Calculated properties

formula  symmetry  measured  method  remark  top optical phonon [cm⁻¹]
ZnCd2Te3  #9  -  r2SCAN+rVV10  without LO-TO splitting  177
In2CaSe4  #66  -  r2SCAN+rVV10  without LO-TO splitting  256
CaCu5-type Ir5Th  -  -  DFT-r2SCAN  has imaginary modes; without LO-TO splitting  208
Na3TaF8  C2/c  -  DFT-r2SCAN  without LO-TO splitting  610
VSrTeO6  #149  -  DFT-r2SCAN  without LO-TO splitting  690
RbSn2Cl5  I4/mcm  -  r2SCAN+rVV10  has imaginary modes; without LO-TO splitting  256
Sc6SbO12  #148  -  DFT-r2SCAN  without LO-TO splitting  730
orthoenstatite MgSiO3  -  highest zone-centre phonon 1152 cm⁻¹ (60 K, polarised infrared reflectance)  DFT-r2SCAN  without LO-TO splitting  1151
Ba2TeS  #194  -  r2SCAN+rVV10  without LO-TO splitting  226
ZnCuLa2As2O2  #115  -  DFT-r2SCAN  without LO-TO splitting  441
AgVS2O8  #12  -  r2SCAN+U  without LO-TO splitting  1275
SrSeO4  #63  -  DFT-r2SCAN  without LO-TO splitting  895
CoNiMg14O16  #47  -  r2SCAN+U  without LO-TO splitting  630
RhSbS  Pca21  -  DFT-r2SCAN  without LO-TO splitting  353
Ni2Ba2ClF7  #11  -  r2SCAN+U  without LO-TO splitting  513
FeTh2S5  C2/c  -  DFT-r2SCAN  without LO-TO splitting  335
K6CdO4  P63mc  -  DFT-r2SCAN  without LO-TO splitting  446
NiLa4O8  #65  -  r2SCAN+U  has imaginary modes; without LO-TO splitting  674
YbGa2  P63/mmc  -  DFT-r2SCAN  without LO-TO splitting  213
CrErO4  #98  -  r2SCAN+U  without LO-TO splitting  905
MgBi4O8  #1  -  DFT-r2SCAN  without LO-TO splitting  608
LaMoO4Br  Pc  -  DFT-r2SCAN  without LO-TO splitting  949
Ca2YBiO6  R3  -  DFT-r2SCAN  without LO-TO splitting  642
Zr2SrBa2O7  #139  -  DFT-r2SCAN  has imaginary modes; without LO-TO splitting  724
KAgF3  Pnma  highest zone-centre phonon 464 cm⁻¹ (powder, 123 K, Raman)  PBEsol+U  without LO-TO splitting  429
AlInP2  #122  -  DFT-r2SCAN  without LO-TO splitting  439
Ruddlesden–Popper TiLaNaO4  -  -  DFT-r2SCAN  without LO-TO splitting  914
ZnCr5S8  I-4m2  -  DFT-r2SCAN  without LO-TO splitting  377
Ta2Sr2O7  #12  -  DFT-r2SCAN  without LO-TO splitting  889
delafossite FeCuO2  -  highest zone-centre phonon 692.3 cm⁻¹ (rhombohedral delafossite, single crystal, Raman spectroscopy)  r2SCAN+U  without LO-TO splitting  687
Ca2GeP2  #36  -  DFT-r2SCAN  without LO-TO splitting  333
CrIn2ZnF6  #139  -  r2SCAN+U  has imaginary modes; without LO-TO splitting  503